Calculated properties

With DFT-PBEsol, we obtain for WMoCo2Al4 (space group Pmm2) (+1% biaxial strain in the (001) plane) (remark: not the ground state) a calculated band gap of 0.00 eV.
With DFT-PBEsol, we obtain for the magnesium zinc oxide Mg2Zn3O5 (space group No. 44) (+1% equibiaxial strain in (010)) a longest distance from Zn to its first shell of neighbours of 1.993 Å and a strain normal to the (010) plane of -0.891 %.
Calculations on GeSi2N4 (space group P21/m) (+0.5% uniaxial strain along [001]) with DFT-PBE yield a mean electron mass of 0.42 m_e.
With DFT-PBEsol, we obtain for Ge2Bi2Te5 (space group No. 8) ((001) plane strained biaxially by -2.4%, remaining dimensions unchanged) an energy relative to the unstrained cell of 12.93 meV/atom and a mean in-plane stress, positive in tension of -2.950 GPa.
With DFT-PBEsol, we obtain for MgCdSSe (space group No. 156) (+3.6% uniaxial strain parallel to [11-20]) (remark: without LO-TO splitting) a top optical phonon of 327 cm-1.
With SCAN, we obtain for cubic SRO a density of states within about 0.2 eV of the Fermi level of 0.233 states/eV per atom and a spin polarisation near the Fermi level of -79.58 %.
Calculations on intermetallic LaRh2InSn (space group No. 107) with DFT-PBEsol yield a volume of 21.6 Å³/atom.
With RPBE, we obtain for a two-dimensional (2D) nanosheet of zirconium tin selenide ZrSnSe4 (under an in-plane biaxial strain of +2%) a density of states within about 0.2 eV of the Fermi level of 0.192 states/eV per atom.
With DFT-PBEsol, we obtain for the niobium tungsten oxide Nb3WO8 (space group No. 12) a volume of 11.5 Å³/atom.
Calculations on magnesium orthosilicate (space group No. 139) with DFT-PBE yield a calculated smallest direct gap of 4.288 eV. Measurements on Mg2SiO4 (forsterite, olivine, Pnma) find a band gap of 8.8 eV (approximate).
Calculations on a sheet of TiSn2Se6 (-1.5% uniaxial strain along a shortest lattice vector) with DFT-PBE yield a lattice constant a of 3.659 Å, a lattice constant b of 20.10 Å, a mean distance to the nearest neighbour of 2.639 Å, a height between the outermost atoms of 3.265 Å, a shortest distance from Sn to its first shell of neighbours of 2.692 Å and a longest distance from Sn to its first shell of neighbours of 2.781 Å.
Calculations on t-hafnia (+2% equibiaxial strain in (001)) with vdW-DF-cx yield a volume of 11.4 Å³/atom. Measurements on unstrained HfO2 (P21/c) find a volume of 11.53 Å³/atom (diffraction).